crystal, symmetry, system, experiment, method, remark, V/N [A^3/atom]
AsO₆SbTl₆, "Cm, no. 8", -, -, PBE, -, 23.3
BaO₆SrTi₂, "Fm3̄m, no. 225", biaxially strained by +1% in the (001) plane, -, PBEsol, -, 12.4
S₂Sn, "Fd3̄m, no. 227", -, -, LDA, -, 22.3
Ge₄Si₃Sn, "Cm, no. 8", "Cm chemical order, 38% hetero-pairs", -, CHGNet 0.3.0 (machine-learned potential), -, 23.8
Al₂PtTi, "Fm3̄m, no. 225", under uniaxial strain of +1% in the [110] direction, -, CHGNet 0.3.0 (machine-learned potential), -, 14.8
Si4SSe7, C2, -, -, SevenNet-l3i5 (machine-learned potential), -, 27.0
Ca2SnTeO6, C2/m, +1% biaxial strain in the (001) plane, -, PBE, -, 13.9
Al₅Cu₂NiRh₂, "C2/m, no. 12", -, -, SevenNet-0 (machine-learned potential), -, 14.1
BaP₂Pd₂, "P4/mmm, no. 123", -, -, MACE-MPA-0 (machine-learned potential), -, 21.2
AuIrTi₆, "Pm3̄, no. 200", under uniaxial strain of +1.5% in the [001] direction, -, PBEsol, -, 15.7
Pb₈SeTe₇, "C2/m, no. 12", -, -, LDA, -, 31.4
CuO, "P4₂/mmc, no. 131", at 6 gigapascals, CuO (C2/c) at ambient pressure: volume = 10.13 Å³/atom (diffraction), CHGNet 0.3.0 (machine-learned potential), -, 10.6
AlGaN₂, "P3m1, no. 156", "P3m1 chemical order, 17% hetero-pairs", -, PET-OMAD-S+D3(BJ) (machine-learned potential), -, 10.7
4H-Ge, "P6₃/mmc, no. 194", -, "Ge (Fd-3m): volume = 22.64 Å³/atom (298 K, diffraction)", GFN1-xTB (tight binding), -, 24.4
AgBi₂NaO₆, "R3, no. 146", at 2 gigapascals, -, PBEsol, -, 13.3
Al₄As₂PSb, "Pmm2, no. 25", -, -, GFN1-xTB (tight binding), -, 22.3
N₄VZn₄, "P4̄3m, no. 215", at 5 gigapascals, -, PET-OMat-S (machine-learned potential), -, 11.6
tetragonal Ta, "P4₂/mnm, no. 136", -, Ta (P-421m): volume = 18.41 Å³/atom (diffraction), PBEsol, -, 18.0
SnGe2SiO8, P2/m, -0.5% biaxial strain in the (001) plane, -, rigid-ion Morse (force field), -, 9.7
HfZrSi2O8, Amm2, -, -, PBEsol, -, 11.1
I₂InNbP₂, "P2/m, no. 10", -, -, PBE+D3(BJ), -, 25.9
hcp Ir, -, biaxially strained by -1% in the (0001) plane, unstrained Ir (Fm-3m): volume = 14.15 Å³/atom (diffraction), MEAM (force field), -, 14.0
CdPbSeTe, "R3m, no. 160", under uniaxial strain of -1.5% in the [112̄0] direction, -, r2SCAN, -, 28.5
InSbSeTe₂, "R3m, no. 160", under uniaxial strain of +0.75% in the [11̄00] direction, -, LDA, -, 28.4
BInN₂, "P6̄m2, no. 187", -, -, rev-vdW-DF2, -, 15.2
W2Mo3N5, P-6m2, +1.6% uniaxial strain along [0001], -, MACE-MPA-0 (machine-learned potential), -, 10.0
Hf₂La₂O₇ pyrochlore, -, -, -, PBE, -, 14.5
N₂TaW, "Pmm2, no. 25", "Pmm2 chemical order, 17% hetero-pairs", -, PET-MAD-S 1.6 (machine-learned potential), -, 10.4
O₄TiW, "P4̄2₁m, no. 113", biaxially strained by +3% in the (001) plane, -, CHGNet 0.3.0 (machine-learned potential), doubtful: it relaxed to a cell whose proportions differ from the given one's by over 8%, 11.9
WVS4, P-6m2, -1% uniaxial strain along [1-100], -, PBE+D3(BJ), -, 16.8
Mg₂O₆SiSn, "R3, no. 146", -, -, r2SCAN, -, 9.9
S₃Se₅W₄, "P3m1, no. 156", biaxially strained by +1% in the (0001) plane, -, PBE+D3(BJ), -, 19.2